| Compound | Symmetry | Case | experiment | Theory | Calculated band gap [eV] |
|---|---|---|---|---|---|
| SrCdZnSi2 | I-4m2, no. 119 | - | - | HSE12s | 0.00 |
| GeF4 (germanium(IV) fluoride) | I-43m, no. 217 | at 2 GPa | - | HSE06+D3 | 7.92 |
| ordered TiPtSn0.75Si0.25 | Pmm2, no. 25 | on the lattice of Ti4Pt4Ge3Si | - | LC-ωPBE | 5.76 |
| LuAlTa2O8 | Cmmm, no. 65 | on the lattice of ScAlTa2O8 | - | r²SCAN | 2.96 |
| MgSnO3 (magnesium metastannate) | C2/m, no. 12 | - | MgSnO3 (phase not stated): optical gap 3.38 eV (film, direct allowed, spray-deposited from 1:1 Mg:Sn solution, annealed at 500 C, Tauc plot) | HSE06 | 3.92 |
| GaAlNP | P3m1, no. 156 | -2.25% uniaxial strain along [11-20] | - | HSE06 | 0.00 |
| AgCd2GaSe4 | I-42m, no. 121 | - | AgCd2GaSe4 (phase not stated): band gap 1.7 eV (293 K, approximate value) | PBE0 | 2.03 |
| ordered Ga0.2In0.8As0.6P0.4 | R3m, no. 160 | - | - | PBE0 | 1.14 |
| hcp titanium | - | -1.2% biaxial strain in the (10-10) plane | unstrained Ti (P63/mmc): band gap 0 eV (a metal, no gap) | HISS | 0.00 |
| delta-Sb2Te | - | +0.75% biaxial strain in the (10-10) plane | - | r2SCAN+D3(BJ) | 0.00 |
| Al3Sn | Pm-3m | - | - | WC | 0.00 |
| ScBi2InO6 | R3, no. 146 | - | - | HSEsol | 4.01 |
| MgZr2Sn | I4/mmm, no. 139 | - | - | HSE06 | 0.00 |
| ordered ZnGe0.5Si0.5N2 | I-42m, no. 121 | -1% uniaxial strain along [001] | - | LAK | 2.65 |
| NbTi5C6 | P-3m1, no. 164 | - | - | HSE06 | 0.00 |
| Sn3S5Se | P31m | -0.75% biaxial strain in the (0001) plane | - | HSEsol | 2.02 |
| Hf2TaAl | P4/mmm, no. 123 | - | - | r²SCAN | 0.00 |
| Cu2In | Cmcm, no. 63 | - | - | vdW-DF3-opt1 | 0.00 |
| Cs2GeCl5Br | I4mm, no. 107 | - | - | PBE0 | 3.78 |
| Ta2VCN2 | Ama2 | - | - | HSE06 | 0.00 |
| InB5P3Sb3 | P3m1, no. 156 | - | - | MS1 | 0.00 |
| CaCu2P2 | P-3m1 | - | - | LDA | 0.00 |
| ordered AgGe0.5Si0.5Se2 | Fmm2, no. 42 | - | - | HSE06 | 1.38 |
| InSn | P-1, no. 2 | - | InSn (phase not stated): band gap 0 eV (a metal, no gap) | HSE06 | 0.00 |
| Ag2In2SeS3 | C2 | +1.5% biaxial strain in the (001) plane, other dimensions held | - | GW (G₀W₀@PBE) | 0.97 |
| KSnFI2 | P21/m, no. 11 | - | - | HSE06+D3(BJ) | 3.24 |
| Ta3VC2 | Pm, no. 6 | on the lattice of Ta3NbC2 | - | HSE06 | 0.00 |
| Sc3NiCu2 | Cmmm, no. 65 | - | - | HSE06 | 0.00 |
| TiMoS3Se | P3m1 | +1.5% uniaxial strain along [11-20] | - | rVV10 | 0.00 |
| ZrS | P4/nmm | - | ZrS (NaCl type, Fm-3m): band gap 0 eV (a metal, no gap) | rSCAN | 0.00 |
| RbAgTe | P63/mmc | - | - | GW (G₀W₀@HSE06) | 1.59 |
| BeCd6SeTe6 | R3m | - | - | HSE06 | 1.36 |